* calcite-type SrCO3, uniaxial [1-100] strain of -1.5%: GGA-PBEsol volume 14.3 Å³/atom [measured: unstrained SrCO3 (Pnma): volume = 12.95 Å³/atom (diffraction)]
* rhombohedral YAlO3 in R-3c, no. 167: GGA-PBE volume 10.4 Å³/atom [measured: YAlO3 (P63/mmc): volume = 12.34 Å³/atom (diffraction)]
* PtSi3P2 in P1: PET-OMat-S (machine-learned potential) volume 17.3 Å³/atom
* tetragonal CdTeMoO6 in P-421m, no. 113, (001) in-plane biaxial strain of +2.4%: PET-OMat-S+D3(BJ) (machine-learned potential) volume 14.7 Å³/atom [measured: unstrained CdTeMoO6 (P-421m): volume = 14.07 Å³/atom (293 K, diffraction)]
* orthorhombic Tl2Cu2SnS4 in Ibam, no. 72, (100) in-plane biaxial strain of +2.4%: GGA-PBEsol volume 22.3 Å³/atom [measured: unstrained Tl2Cu2SnS4 (Ibam): volume = 22.58 Å³/atom (175 K, diffraction)]
* tetragonal Ni2NCl in P-4m2, no. 115: PET-MAD-S 1.6 (machine-learned potential) volume 12.7 Å³/atom
* layered LiRhO2: GGA-PBEsol volume 9.3 Å³/atom
* orthorhombic Ba3ZrTi2O9 in Cmmm, no. 65: MACE-MPA-0 (machine-learned potential) volume 13.9 Å³/atom